DFT results

rSCAN predicts that cadmium carbonate (Pnma) (on the lattice of SrCO3) has a calculated smallest valence-to-conduction band gap at the same k-point of 2.917 eV.
In the lab, unstrained SiC (cubic, F-43m) shows a smallest direct gap of 6.0 eV (300 K). GFN1-xTB (tight binding) predicts that SiC (P63mc) (+0.5% biaxial strain in the (0001) plane) has a calculated smallest valence-to-conduction band gap at the same k-point of 3.019 eV.
Experimentally, Ag2O (Pn-3m) has a band gap of 1.46 eV. GW (G₀W₀@PBE) predicts that cuprite-type silver oxide (remark: doubtful: the k-mesh, or the interpolation on it, may be too coarse) has a calculated smallest valence-to-conduction band gap at the same k-point of 1.097 eV.
HSE06@PBE gives In2PO5 (P-1) a calculated smallest valence-to-conduction band gap at the same k-point of 3.571 eV.
LAK predicts that InAl3O6 (indium aluminum oxide) (Cm) has a calculated smallest valence-to-conduction band gap at the same k-point of 3.471 eV.
DFT (PBE) predicts that LuSi2NbO8 (I-4m2) (-3% biaxial strain in the (001) plane) has a calculated smallest valence-to-conduction band gap at the same k-point of 2.815 eV.
Measurements on unstrained CsBr (Pm-3m) find a band gap of 7.3 eV. HSE06@PBE predicts that CsCl-type cesium bromide (Pm-3m) (+2.4% biaxial strain in the (110) plane, other dimensions held) has a calculated smallest valence-to-conduction band gap at the same k-point of 5.534 eV.
As measured, MgZnO2 (alloy, P63mc) has a band gap of 4.5 eV (film). HSE06@PBE gives MgZnO2 (magnesium zinc oxide) (P-3m1) (+1.2% uniaxial strain along [11-20]) a calculated smallest valence-to-conduction band gap at the same k-point of 3.730 eV.
HSE06 hybrid DFT gives Pb2SbCl (P3m1) a calculated smallest valence-to-conduction band gap at the same k-point of 0.879 eV.
GW (G₀W₀@PBE) gives LiNaSiH6 (F-43m) (+0.5% uniaxial strain along [111]) a calculated smallest valence-to-conduction band gap at the same k-point of 4.222 eV.
r2SCAN meta-GGA predicts that InGaScAlO6 (Cm) has a calculated smallest valence-to-conduction band gap at the same k-point of 3.659 eV.
DFT (PBE) gives InAl3As4 (indium aluminum arsenide) (R3m) a calculated smallest valence-to-conduction band gap at the same k-point of 0.772 eV.
GW (G₀W₀@PBE) gives cubic perovskite potassium niobate (+2.4% uniaxial strain along [111]) a calculated smallest valence-to-conduction band gap at the same k-point of 2.975 eV.
revTPSS gives BaPbZr2O6 (barium lead zirconium oxide) (Pm) a calculated smallest valence-to-conduction band gap at the same k-point of 3.584 eV.
In the lab, unstrained Si3N4 (γ, spinel, Fd-3m) shows a band gap of 5.05 eV (direct). HSE06 hybrid DFT predicts that β-silicon nitride (+2.4% biaxial strain in the (0001) plane, other dimensions held) has a calculated smallest valence-to-conduction band gap at the same k-point of 5.917 eV.
When BiTaO4 (P-1) is measured, the band gap is 2.77 eV (powder, UV-visible diffuse reflectance). DFT (PBEsol) gives BiTaO4 (Cmmm) a calculated smallest valence-to-conduction band gap at the same k-point of 1.819 eV.